C2H6OS (P21/c): theory against experiment

Volume
- calculated, r²SCAN+rVV10: 9.47 Å³/atom
- experiment: 9.85 Å³/atom (2 K, diffraction)
- experiment: 9.94 Å³/atom (100 K, diffraction)